{"formula": "WZ indium phosphide(10-10) slab", "case": "7.3 Å film", "xc": "HSE06@PBE", "computed minimum direct energy gap [eV]": 1.765, "experimental value": "InP (P63mc): band gap 1.42 eV (nanostructure, 300 K, photoluminescence)"}
{"formula": "gallium nitride(10-10) slab", "case": "8.4 Å film", "xc": "PBE0@PBE", "computed minimum direct energy gap [eV]": 3.343, "experimental value": "bulk GaN (wurtzite, P63mc): band gap 3.42 eV (300 K)"}
{"formula": "Sb4 Se3 Te3", "sg": "Pm, monoclinic", "xc": "PBE+D3(BJ)", "computed minimum direct energy gap [eV]": 0.617}
{"formula": "Al2 In1 Sb3(100) slab", "sg": "I-4m2, tetragonal", "case": "4.4 Å film", "xc": "r²SCAN+D4", "computed minimum direct energy gap [eV]": 1.504}
{"formula": "R-niobium pentoxide(100) slab", "case": "6.5 Å film", "xc": "HSE06@PBE", "computed minimum direct energy gap [eV]": 4.870, "experimental value": "bulk Nb2O5 (orthorhombic T-phase, Pbam): band gap 3.42 eV (powder, UV-vis spectroscopy)"}
{"formula": "Nb1 O5 V1(010) slab", "sg": "Cm, monoclinic", "case": "5.6 Å film", "xc": "HSE06 hybrid DFT", "computed minimum direct energy gap [eV]": 3.348}
{"formula": "Ga4AlP2As3", "sg": "R3m", "case": "(11-20) surface, 7.8 Å film", "xc": "HSE06 hybrid DFT", "computed minimum direct energy gap [eV]": 2.240}
{"formula": "Hf3 S4 Se4 Zr1", "sg": "P3m1, trigonal", "case": "ultrathin sheet, 2 layers", "xc": "DFT-LDA", "computed minimum direct energy gap [eV]": 0.466}
{"formula": "Sn2GeSe6", "sg": "C2/m", "case": "sheet, 1 layer", "xc": "r²SCAN+rVV10", "computed minimum direct energy gap [eV]": 0.596}
{"formula": "indium(I) iodide", "case": "(001) surface slab, about 12 Å thick", "xc": "DFT (PBE)", "computed minimum direct energy gap [eV]": 1.492}
{"formula": "Ge2STe", "sg": "Cm", "case": "(010) surface, 10.0 Å film", "xc": "TPSS", "computed minimum direct energy gap [eV]": 0.720}
{"formula": "Al1 As2 Ga1(11-20) slab", "sg": "P3m1, trigonal", "case": "16.0 Å film", "xc": "DFT-LDA", "computed minimum direct energy gap [eV]": 1.113}
{"formula": "Bi1 Sb1 Se2 Te1", "sg": "R-3m, rhombohedral", "case": "ultrathin sheet, 1 layer", "xc": "TPSS", "computed minimum direct energy gap [eV]": 1.307, "experimental value": "bulk Bi1 Sb1 Se2 Te1 (tetradymite solid solution, R-3m): band gap 0.3 eV (77 K, scanning tunneling spectroscopy)"}
{"formula": "cesium peroxide(010) slab", "sg": "Immm, orthorhombic", "case": "12.7 Å film", "xc": "HSE06@PBE", "computed minimum direct energy gap [eV]": 2.571}
{"formula": "Hf3 S1 Se5", "sg": "R3, rhombohedral", "case": "ultrathin sheet, 2 layers", "xc": "rSCAN", "computed minimum direct energy gap [eV]": 1.673}
{"formula": "indium monotelluride", "sg": "P63/mmc, hexagonal", "xc": "DFT-LDA", "remark": "doubtful: the gap is so narrow that the bands may be crossed or inverted", "computed minimum direct energy gap [eV]": 0.104, "experimental value": "InTe (P63/mmc): band gap 2.1 eV (film, 1 layer, scanning tunnelling spectroscopy)"}